Simulation summary

Q: What does DFT (r2SCAN) give for Sr4SiI3Br (C2/m)?
A: The E<sub>f</sub> is -1.56 eV atom⁻¹.

Q: What does DFT (r2SCAN) give for GdMnGe (Pnma, orthorhombic)?
A: The maximum local magnetic moment is 7.21 μ_B, the magnetization is 0.00 T, the absolute spin polarisation at the Fermi level is 0.0 % and the energy gain of the FM state over the most stable alternative spin configuration is -108 meV per magnetic atom.

Q: What does r2SCAN+rVV10 give for MnS (R-3m, rhombohedral)?
A: The calculated E<sub>g</sub> is 2.02 eV.

Task: estimate the PBE+U result for Ni<sub>9</sub>O<sub>10</sub> (C2/m, monoclinic).
Answer: E<sub>f</sub> -1.07 eV atom⁻¹

Task: estimate the DFT (r2SCAN) result for CuAgZn<sub>2</sub> (Fm-3m, cubic).
Answer: E<sub>f</sub> -0.03 eV atom⁻¹

Q: What does rev-vdW-DF2 give for Cs<sub>2</sub>InGaBr<sub>6</sub> (Fm-3m, cubic)?
A: The D<sub>calc</sub> is 4.42 g/cc and the E<sub>compound</sub> − E<sub>competing</sub> phases is 36 meV atom⁻¹.

Task: estimate the hybrid DFT (HSE06) result for Cs2SnF6 (P-3m1).
Answer: calculated E<sub>g</sub> 8.00 eV

Q: What does vdW-DF-cx give for tetragonal CuI?
A: The net magnetic moment μ is 0.00 Bohr magnetons per atom.

Q: What does r2SCAN+U give for SrMnTc<sub>2</sub>O<sub>6</sub> (P4<sub>2</sub>/nmc, tetragonal)?
A: The net magnetic moment μ is 0.00 Bohr magnetons per atom.

In experiments on Ti2Sn (P63/mmc), the volume is 17.81 Å³/atom (diffraction).
Q: What does DFT-PBE give for Ti<sub>2</sub>Sn (I4/mmm, tetragonal)?
A: The mean atomic volume is 19.3 A^3/atom.

Q: What does DFT (r2SCAN) give for LiNi<sub>3</sub>SiB (P6/mmm, hexagonal)?
A: The mean atomic volume is 11.3 A^3/atom.

Task: estimate the r2SCAN+rVV10 result for Ir2OSe2 (Pbcn).
Answer: net magnetic moment μ 0.00 Bohr magnetons per atom

Q: What does DFT (r2SCAN) give for BaAcScHfO<sub>6</sub> (P2<sub>1</sub>, monoclinic)?
A: The E<sub>f</sub> is -3.73 eV atom⁻¹.

Task: estimate the hybrid DFT (HSE06) result for AsBrCl4 (Pmmn).
Answer: calculated E<sub>g</sub> 2.38 eV

Task: estimate the DFT (r2SCAN) result for Zr<sub>4</sub>AlAs (P4/mcc, tetragonal).
Answer: D<sub>calc</sub> 6.36 g/cc, cohesive energy 5.58 eV atom⁻¹ and density of states at the Fermi level 0.528 per eV per atom

Q: What does DFT (r2SCAN) give for LuCu2BS4 (I-42m)?
A: The D<sub>calc</sub> is 5.72 g/cc, the E<sub>compound</sub> − E<sub>competing</sub> phases is 103 meV atom⁻¹ and the cohesive energy is 4.66 eV atom⁻¹.

Task: estimate the DFT (r2SCAN) result for Ni2Ru(CN)6 (P-31m).
Answer: D<sub>calc</sub> 3.21 g/cc, E<sub>compound</sub> − E<sub>competing</sub> phases 243 meV atom⁻¹ and cohesive energy 5.76 eV atom⁻¹

Task: estimate the DFT (r2SCAN) result for K<sub>2</sub>AgFeF<sub>6</sub> (Fm-3m, cubic).
Answer: D<sub>calc</sub> 3.76 g/cc, E<sub>compound</sub> − E<sub>competing</sub> phases 17 meV atom⁻¹ and cohesive energy 3.99 eV atom⁻¹

Q: What does hybrid DFT (HSE06) give for RbAu<sub>3</sub>S<sub>2</sub> (P-3m1, trigonal)?
A: The net magnetic moment μ is 0.00 Bohr magnetons per atom.

Task: estimate the DFT (r2SCAN) result for V3SbH4 (P4/mmm).
Answer: D<sub>calc</sub> 5.84 g/cc, E<sub>compound</sub> − E<sub>competing</sub> phases 106 meV atom⁻¹, cohesive energy 3.41 eV atom⁻¹ and density of states at the Fermi level 0.39 per eV per atom

Task: estimate the r2SCAN+rVV10 result for LiMg<sub>2</sub>InTe<sub>4</sub> (I-42m, tetragonal).
Answer: net magnetic moment μ 0.00 Bohr magnetons per atom

Task: estimate the DFT (r2SCAN) result for elpasolite Cs2NaLaF6.
Answer: bulk modulus K 35 GPa

Q: What does r2SCAN+U with spin-orbit coupling give for LiFeO2 (I-42d)?
A: The canting angle is 0.02 deg and the net canted moment per magnetic ion is 0.002 μ_B.

Q: What does DFT (r2SCAN) give for CeFe4Pd11 (C2/m) (remark: the magnetic order is undecided)?
A: The maximum local magnetic moment is 3.58 μ_B, the magnetization is 0.78 T, the absolute spin polarisation at the Fermi level is 52 % and the energy gain of the FM state over the most stable alternative spin configuration is 0.0 meV per magnetic atom.

Q: What does DFT (r2SCAN) give for CoAlO3 (R-3)?
A: The D<sub>calc</sub> is 5.22 g/cc and the cohesive energy is 5.64 eV atom⁻¹.

Q: What does r2SCAN+rVV10 give for AgBiPo<sub>2</sub> (Pnma, orthorhombic)?
A: The mean atomic volume is 31.2 A^3/atom.

Q: What does DFT-PBE give for RbTl<sub>2</sub>VS<sub>4</sub> (I-42m, tetragonal)?
A: The net magnetic moment μ is 0.00 Bohr magnetons per atom.

Task: estimate the DFT (r2SCAN) result for YFe<sub>4</sub>B<sub>12</sub> (Immm, orthorhombic).
Answer: shear modulus 74 GPa and elastic modulus (E) 182 GPa

Task: estimate the DFT-PBE result for ScSbO4 (Cmmm).
Answer: D<sub>calc</sub> 5.21 g/cc and cohesive energy 5.50 eV atom⁻¹

Task: estimate the r2SCAN+U result for KLaVO<sub>4</sub> (P4/nmm, tetragonal).
Answer: net magnetic moment μ 0.00 Bohr magnetons per atom

Q: What does hybrid DFT (HSE06) give for RhF<sub>6</sub> (R-3, rhombohedral)?
A: The calculated E<sub>g</sub> is 2.78 eV.

Task: estimate the DFT (r2SCAN) result for La2Rh4As3P (P-4m2).
Answer: mean atomic volume 18.2 A^3/atom